According to GGA-PBEsol, InCaSe2 in P4/mmm has a cell volume per atom of 25.1 Å3/atom.
When K3VO4 (I-42m) is measured, the volume is 17.82 Å³/atom (diffraction). At the PET-OMat-S (machine-learned potential) level, K3VO4 in Imm2 shows a cell volume per atom of 20.9 Å3/atom.
At the GGA-PBEsol level, Cu10PtCo in C2/m (at 1.5 GPa) shows a cell volume per atom of 11.5 Å3/atom.
At the SCAN level, B27 TiSi (-0.8% biaxial strain in the (100) plane) shows a cell volume per atom of 14.5 Å3/atom.
Measurements on unstrained NiTi2 (Fd-3m) find a volume of 15.11 Å³/atom (diffraction). At the GGA-PBEsol level, NiTi2 in I4/mmm (+1.2% biaxial strain in the (001) plane) shows a cell volume per atom of 14.2 Å3/atom.
At the GGA-PBEsol level, CaBaLi2P2 in P-3m1 shows a cell volume per atom of 21.6 Å3/atom.
According to BEEF-vdW, HgZn2AgMg2 in C2/m has a cell volume per atom of 19.6 Å3/atom.
According to r²SCAN, Fe6ZnGe in P4/mmm has a cell volume per atom of 12.0 Å3/atom.
According to PET-OMAD-S (machine-learned potential), AlInNa2Se3S in P1 has a cell volume per atom of 26.8 Å3/atom.
At the HSE06 level, PtNiW2 in Pmmm shows a cell volume per atom of 14.2 Å3/atom.
In the lab, Ni3Se2 (R32) shows a volume of 15.21 Å³/atom (diffraction). According to MACE-MPA-0 (machine-learned potential), rhombohedral Ni3Se2 in R32 has a cell volume per atom of 15.2 Å3/atom.
According to AM05, ZnCu6Si in P-6m2 has a cell volume per atom of 11.6 Å3/atom.
At the PET-OMAD-S (machine-learned potential) level, VTaSi2 in P2/m shows a cell volume per atom of 14.1 Å3/atom.
At the HSE06+D3 level, SiGeCl4 in Pmn21 shows a cell volume per atom of 30.4 Å3/atom.
According to GGA-PBEsol, Li2KBP2 in I4/mmm has a cell volume per atom of 20.0 Å3/atom.
At the LDA level, Zr2Hf3SSe9 in P3m1 shows a cell volume per atom of 23.2 Å3/atom.